DFT results

[r2SCAN] Ru2AuAl3 in P4/mmm, (110) surface, 8.7 Å film: DOS within ~0.2 eV of E_F = 0.363 states/eV per atom
[PBEsol] Mg₄CuGa in No. 15, (001) face, 4.8 Å film: DOS within ~0.2 eV of E_F = 0.414 states/eV per atom
[PBEsol] AgZn₄ in No. 87, (110) face, 13.0 Å film: DOS within ~0.2 eV of E_F = 0.323 states/eV per atom
[HSE06] CaHgSn in No. 186: DOS within ~0.2 eV of E_F = 0.097 states/eV per atom
[PBEsol] Sc3Zr in P-6m2, (11-20) surface, 4.9 Å film: DOS within ~0.2 eV of E_F = 1.582 states/eV per atom
[PBEsol] BaIn4Bi2 in P42/mnm, (100) surface, 9.1 Å film (remark: doubtful): DOS within ~0.2 eV of E_F = 0.413 states/eV per atom
[WC] ordered Mg₁.₅Zn₁.₅La in No. 160, (112̄0) face, 12.5 Å film: DOS within ~0.2 eV of E_F = 0.624 states/eV per atom
[PBEsol] Rb₄Hg₂O in No. 12, (010) face, 6.3 Å film: DOS within ~0.2 eV of E_F = 0.582 states/eV per atom
[PBEsol] Sc₂Mn₂CSi₂ in No. 139, (100) face, 5.7 Å film: DOS within ~0.2 eV of E_F = 0.773 states/eV per atom, spin polarization around the Fermi energy = -20.46 %, maximum site-projected spin moment = 1.958 Bohr magnetons
[rVV10] HfSn2Se6 in R-3 (remark: doubtful: it relaxed to a cell whose proportions differ from the given one's by over 8%): DOS within ~0.2 eV of E_F = 0.290 states/eV per atom
[r²SCAN+D3(BJ)] boron arsenide, film with its surfaces parallel to the (110) planes, about 12 Å thick, with Sb for the outermost As: DOS within ~0.2 eV of E_F = 0.033 states/eV per atom
[HSEsol+SOC] Ag2In3Sn2 in C2/m, (110) surface, 8.4 Å film (remark: doubtful): DOS within ~0.2 eV of E_F = 0.314 states/eV per atom
[r2SCAN] LaNiGe in No. 129: DOS within ~0.2 eV of E_F = 0.759 states/eV per atom
[HSE06] NaRuPb₂O₆ in No. 14, (001) face, 16.1 Å film: DOS within ~0.2 eV of E_F = 0.101 states/eV per atom, spin polarization around the Fermi energy = -32.94 %, maximum site-projected spin moment = 1.445 Bohr magnetons
[r²SCAN+D3(BJ)] Ca₂W₂N₅ in No. 12, (001) face, 5.7 Å film: DOS within ~0.2 eV of E_F = 0.312 states/eV per atom
[r2SCAN] Ta₄Co₅, film with its surfaces parallel to the (100) planes, about 12 Å thick ({110} on the underlying cubic axes): DOS within ~0.2 eV of E_F = 0.903 states/eV per atom
[LDA] SrCaInN in No. 63: DOS within ~0.2 eV of E_F = 0.321 states/eV per atom
[BEEF-vdW] ordered Sr₂.₅Ca₀.₅Zn₂ in No. 123, (101) face, 11.3 Å film: DOS within ~0.2 eV of E_F = 0.920 states/eV per atom
[PBEsol] ordered Ta₀.₁₂₅Nb₀.₈₇₅ in No. 139: DOS within ~0.2 eV of E_F = 1.506 states/eV per atom, isotropic shear modulus μ (Hill approximation) = 37.59 GPa, VRH-averaged elastic modulus E = 105.7 GPa, elastic stiffness c11 = 229.8 GPa, elastic stiffness c12 = 183.6 GPa, elastic stiffness c13 = 144.6 GPa
[PBEsol] In₂AlBSb₄ in No. 8, (010) face, 6.4 Å film: DOS within ~0.2 eV of E_F = 0.381 states/eV per atom
[vdW-DF3-opt1] W7Ag in Cmmm: DOS within ~0.2 eV of E_F = 0.502 states/eV per atom
[r2SCAN] UPd₂Ge₂ in No. 139 (remark: not the ground state): DOS within ~0.2 eV of E_F = 0.955 states/eV per atom, spin polarization around the Fermi energy = 31.03 %, maximum site-projected spin moment = 2.463 Bohr magnetons; vs experimental value: ordered moment = 1.97 μB (powder, for U, 4.2 K, neutron diffraction)
[r2SCAN] In₄Sn₅ in No. 12, (010) face, 9.6 Å film (remark: doubtful): DOS within ~0.2 eV of E_F = 0.388 states/eV per atom
[HSEsol] Y₄Zn₃Al in No. 166: DOS within ~0.2 eV of E_F = 0.614 states/eV per atom